DFT results

formula & space group & case & functional & remark & result & lab value \\
\hline
O3 Sr1 Ti1 & R3m, #160 & - & DFT-PBEsol & doubtful & ε(0) 372.4 & O3 Sr1 Ti1 (cubic, Pm-3m): static permittivity = 300 \\
Al & Fm$\bar{3}$m, #225 & - & DFT-PBEsol & - & elastic stiffness c44 34.40 GPa & C44 = 28 GPa (fcc, single crystal, 298 K) \\
Al1 Si2 Y2 & Immm, #71 & ε$_{biax}$ = -0.75% in the (001) plane & PET-OMat-S (machine-learned potential) & - & elastic strain energy 1.359 meV atom⁻¹; half-trace of the in-plane stress tensor (compression negative) -1.407 GPa & - \\
trigonal Te & P3121 & - & SevenNet-l3i5 (machine-learned potential) & - & elastic stiffness c44 14.57 GPa; ν$_{H}$ 0.388; polycrystalline longitudinal elastic wave velocity v$_{l}$ 2.372 km s⁻¹; shear sound speed (polycrystalline) 1.016 km s⁻¹; θ$_{D}$ from elastic constants 104.1 K & C44 = 32.7 GPa (trigonal, single crystal, 298 K), Poisson's ratio = 0.33 (hexagonal), longitudinal speed of sound = 2610 m/s, transverse speed of sound = 1.41 km/s (polycrystal, 98% dense, ultrasonic pulse-echo), Debye temperature = 153 K (low-temperature value) \\
Co4 Cu1 & Cm, #8 & - & MEAM (force field) & - & lowest optical-branch frequency at the BZ center (negative for an imaginary mode) 95.84 cm⁻¹ & - \\
trigonal GeSb$_{4}$Te$_{7}$ & - & ε$_{biax}$ = +2.4% in the (0001) plane & rev-vdW-DF2 & - & mean atomic volume 33.6 Å3/atom & - \\
Li8SiO6 & P63cm & - & MACE-MPA-0 (machine-learned potential) & - & mean atomic volume 9.4 Å3/atom & volume = 9.03 Å³/atom (diffraction) \\
C3 Ge2 Si5 & I$\bar{4}$m2, #119 & ε$_{biax}$ = -3% in the (001) plane & DFT-r2SCAN & - & mean atomic volume 13.5 Å3/atom & - \\
ordered BeTe$_{0.5}$S$_{0.5}$ & P$\bar{4}$m2, #115 & - & DFT-PBE & - & elastic stiffness c13 45.27 GPa; elastic stiffness c33 117.8 GPa; elastic stiffness c44 60.38 GPa & - \\
O4 Ta1 Ti1 & P$\bar{4}$m2, #115 & - & DFT-PBEsol & - & formation energy per atom -2.79 eV/atom & - \\
Al3 In1 O8 Sn2 & Cm, #8 & - & SevenNet-0 (machine-learned potential) & - & Hill shear modulus 30.07 GPa; E$_{VRH}$ 78.16 GPa; ν$_{H}$ 0.300; polycrystalline longitudinal elastic wave velocity v$_{l}$ 4.679 km s⁻¹; shear sound speed (polycrystalline) 2.503 km s⁻¹; θ$_{D}$ from elastic constants 346.4 K & - \\
Ge2 Ni1 Ru1 & P2$_{1}$, #4 & biaxially strained by +3% in the (010) plane, cell otherwise fixed & DFT-PBE & - & ⟨d$_{NN}$⟩ 2.456 Å; shortest Ru–neighbor distance in the first coordination shell 2.485 Å; longest Ru–neighbour distance in the first coordination sphere 3.083 Å & - \\
Na2 O1 & P6$_{3}$/mmc, #194 & - & DFT-r2SCAN & - & mean atomic volume 12.7 Å3/atom & Na2 O1 (Fm-3m): volume = 14.25 Å³/atom (diffraction) \\
3C-SiC & F-43m & - & DFT (LDA) & doubtful: it includes the strain energy of another functional's geometry & ΔE relative to P63mc (form 1) 1.12 meV atom⁻¹ & - \\
ordered PdGe$_{0.5}$Si$_{0.5}$ & P2$_{1}$/m, #11 & - & DFT-PBEsol & - & density of electronic states g(E) within roughly 0.2 eV on either side of the Fermi level 0.287 states/eV per atom & - \\
Cu1 S1 & P4$_{2}$/mmc, #131 & -0.8% axial strain in the [100] direction & WC & - & density of electronic states g(E) within roughly 0.2 eV on either side of the Fermi level 0.377 states/eV per atom; Fermi-surface average of v$_{F}$ 6.426 10⁵ m/s & - \\